At the r2SCAN meta-GGA level, tetragonal Sc2MgZrC (P4/mmm, #123) shows a CIE L* of 76, a redness (a*) of -6, a CIE 1976 b* coordinate of 4 and a C* of 7.

According to r2SCAN+rVV10, monoclinic BaRhSb (P21/c, #14) has a σ_abs/V for a small spherical nanoparticle in water at λ = 400–700 nm of 20 μm²/μm³ and a σ_abs/V for a small spherical nanoparticle in water at λ = 700–1350 nm of 6.5 μm²/μm³.

According to r2SCAN+rVV10, triclinic bromophenylboronic acid (P-1, #2) has an O 2p PDOS per atom integrated over occupied states of 4.9, an occupied O 2p band center relative to the valence band maximum of -4.64 eV, a Br 4p PDOS per atom integrated over occupied states of 5.0 and an occupied Br 4p band center relative to the valence band maximum of -2.11 eV.

According to r2SCAN meta-GGA, Mn2TiSb (Fm-3m) has an ωp of 2.89 eV, a r.m.s. Fermi speed of 4.07 ×10⁵ m/s, a ρ0λ product of 26.1 ×10⁻¹⁶ Ω m² and a current spin polarization of 31 %.

At the r2SCAN+U level, orthorhombic triuranium octoxide (Cmmm, #65) shows a mean atomic volume of 15 Å³ per atom. When U3O8 (C222) is measured, the volume is 15.08 Å³/atom (diffraction).

According to r2SCAN meta-GGA, tetragonal Rh4Zn2AlSn (P4/mmm, #123) has a ρλ along the worst axis of 21.5 ×10⁻¹⁶ Ω m².

According to r2SCAN meta-GGA, rhombohedral Ta12W (R-3m, #166) has an interband part of Im ε(ω) at a photon energy of 3 eV of 18 and an interband part of Im ε(ω) at a photon energy of 5 eV of 11.

According to r2SCAN meta-GGA, the 119Sn Mössbauer spectrum of Ca2MgIr4Sn3 (P-4m2) has a ⟨δ⟩ relative to CaSnO3 or SnO2 of 1.51 mm/s.

At the r2SCAN+rVV10 level, monoclinic K3NdDy2Se6 (C2/m, #12) shows a formation enthalpy of -2.0 eV per atom.

At the r2SCAN meta-GGA level, Ba3SrGa (C2/m) shows an energy above hull (E_hull) of 49 meV per atom, a cohesive energy of 2.32 eV per atom and a ρ_calc of 3.53 g/cm3.

According to r2SCAN+rVV10, orthorhombic K2CdI2Br2 (Ama2, #40) has a theoretical electronic band gap of 3.7 eV.

According to r2SCAN meta-GGA, cubic AuInGa (F-43m, #216) has an interband part of Im ε(ω) at a photon energy of 0.5 eV of 59, an interband part of Im ε(ω) at a photon energy of 0.75 eV of 38, an interband part of Im ε(ω) at a photon energy of 1 eV of 32, an interband part of Im ε(ω) at a photon energy of 1.25 eV of 24, an interband part of Im ε(ω) at a photon energy of 1.5 eV of 19 and an interband part of Im ε(ω) at a photon energy of 2 eV of 33.

According to r2SCAN meta-GGA, monoclinic dysprosium oxide (C2/m, #12) has a stiffness coefficient c11 of 208 GPa, a stiffness coefficient c12 of 137 GPa, a stiffness coefficient c13 of 93.0 GPa, a stiffness coefficient c22 of 286 GPa, a stiffness coefficient c23 of 102 GPa and a stiffness coefficient c33 of 318 GPa.

According to r2SCAN+rVV10, cubic Ba4Se (Pm-3m, #221) has a theoretical electronic band gap of 0.0 eV.

According to r2SCAN meta-GGA, monoclinic Ni2Sn5 (C2/c, #15) has a reflectivity (450 nm) of 65 %, a reflectivity (550 nm) of 67 %, a reflectivity (633 nm) of 70 % and a reflectivity (650 nm) of 70 %.

According to r2SCAN+rVV10, trigonal CsTlHgBr6 (P312, #149) has a mean atomic volume of 40 Å³ per atom.